{"formula": "NiAl3", "sg": "C2/m", "case": "+1% uniaxial strain along [100]", "xc": "DFT-HSE06", "remark": "doubtful: it relaxed to a cell whose proportions differ from the given one's by over 8%", "lowest zone-center optical phonon frequency (negative if imaginary) [1/cm]": 113.3}
{"formula": "Ca3MgCu2", "sg": "P4/mmm", "case": "+1% biaxial strain in the (100) plane, other dimensions held", "xc": "r2SCAN+D3(BJ)", "DOS within ~0.2 eV of E_F [states/eV per atom]": 0.785, "strain energy per atom [meV/atom]": 1.280, "direction-averaged in-plane stress σ_ip (positive for tension) [GPa]": 0.783}
{"formula": "SrCO3", "sg": "R3m", "xc": "MACE-MPA-0 (machine-learned potential)", "c44 [GPa]": 18.02, "ν_H": 0.286, "longitudinal sound speed in the polycrystalline material [km s⁻¹]": 4.923, "v_t (polycrystal) [km s⁻¹]": 2.694, "θ_D from the mean sound velocity [K]": 374.0, "experiment": "SrCO3 (Pnma): longitudinal speed of sound 5.3 km/s (isotropic average from Brillouin elastic constants), transverse speed of sound 2.8 km/s (isotropic average from Brillouin elastic constants)"}
{"formula": "Ga7P3Bi3Sb", "sg": "R3m", "xc": "DFT-r2SCAN", "density ρ [g/cm³]": 6.009, "mean nearest-neighbour distance [angstrom]": 2.503, "lattice constant a [angstrom]": 4.193, "cell length c [angstrom]": 72.38, "⟨d_NN⟩ (Bi site, 4-fold coordination) [angstrom]": 2.670}
{"formula": "4H-ZnS", "sg": "P63mc", "case": "-2% uniaxial strain along [11-20]", "xc": "DFT (LDA)", "atomic volume [Å^3/atom]": 18.6, "experiment": "unstrained ZnS (4-layer polytype, P63mc): volume 19.81 Å³/atom (diffraction)"}
{"formula": "TiIrZnCu intermetallic", "sg": "F-43m", "xc": "r2SCAN+SOC", "atomic volume [Å^3/atom]": 13.9}
{"formula": "cesium sodium tin antimonide CsNaSn2Sb2", "sg": "P-3m1", "xc": "DFT-PBEsol", "DOS within ~0.2 eV of E_F [states/eV per atom]": 0.472}
{"formula": "ZrPd2Ag intermetallic", "sg": "I4/mmm", "xc": "HISS", "atomic volume [Å^3/atom]": 16.6}
{"formula": "VPt5 intermetallic", "sg": "Cmmm", "xc": "rev-vdW-DF2", "magnetic moment [μB/atom]": 0.11}
{"formula": "CoSrO6Br", "sg": "P312", "xc": "MS2", "theoretical E_g^dir [eV]": 1.632}
{"formula": "TaNi intermetallic", "sg": "P4/nmm", "case": "on the lattice of TaPd", "xc": "DFT-PBEsol", "basal-plane ρ_e-ph at room temperature [μΩ cm]": 20.78, "phonon-limited resistivity along the c axis at room temperature [μΩ cm]": 36.84, "EPC constant λ": 0.419, "300 K electron mean free path [nm]": 5.365}
{"formula": "WRuCu2 intermetallic", "sg": "Ama2", "xc": "SevenNet-l3i5 (machine-learned potential)", "lowest zone-center optical phonon frequency (negative if imaginary) [1/cm]": 55.34}
{"formula": "Cu2Ca2Ge2C", "sg": "C2/m", "xc": "DFT-PBEsol", "lowest zone-center optical phonon frequency (negative if imaginary) [1/cm]": 82.66}
{"formula": "Zn3SnO", "sg": "Pm-3m", "xc": "DFT-HSE06", "theoretical bandgap [eV]": 0.00}
{"formula": "Ge5SSeTe3", "sg": "Cm", "xc": "DFT-PBEsol", "formation enthalpy [eV atom⁻¹]": -0.15}
{"formula": "orthorhombic perovskite InYO3", "case": "+0.8% biaxial strain in the (010) plane", "xc": "DFT-r2SCAN", "maximum distance from In to its first-shell neighbors [angstrom]": 2.196, "ε_⊥ (normal to the (010) plane) [%]": -1.091}
{"formula": "Ga4NP2Bi", "sg": "R3m", "xc": "DFT-PBEsol", "remark": "without LO-TO splitting", "highest Γ-point phonon frequency [1/cm]": 603}
{"formula": "scandium copper gallium oxide ScCu2GaO4", "sg": "P-3m1", "xc": "DFT-r2SCAN", "formation enthalpy [eV atom⁻¹]": -2.05}
{"formula": "sodium barium antimonide NaBaSb", "sg": "F-43m", "xc": "DFT-r2SCAN", "average κ_L at room temperature [W m-1 K-1]": 1.595, "directionally averaged lattice thermal conductivity at room temperature without isotope scattering [W m-1 K-1]": 1.599}
{"formula": "Mn2CoNi9", "sg": "P-3m1", "xc": "PBEsol+SOC", "DOS within ~0.4 eV of E_F [states/eV per atom]": 1.143, "largest single-site spin moment (m_max) [μB]": 3.278, "maximum magnitude of the site-projected orbital moment [μB]": 0.088}
{"formula": "Zr5Ta intermetallic", "sg": "P-62m", "xc": "DFT-r2SCAN", "atomic volume [Å^3/atom]": 22.5}
{"formula": "AlGa2B2N5", "sg": "Imm2", "case": "at 2 GPa", "xc": "HISS", "theoretical E_g^dir [eV]": 4.970}
{"formula": "InSnTe3", "sg": "P-31m", "xc": "r2SCAN+D3(BJ)", "atomic volume [Å^3/atom]": 34.5}
{"formula": "GaAl3In2As4P2", "sg": "Cm", "xc": "evGW@r2SCAN", "theoretical bandgap [eV]": 1.67}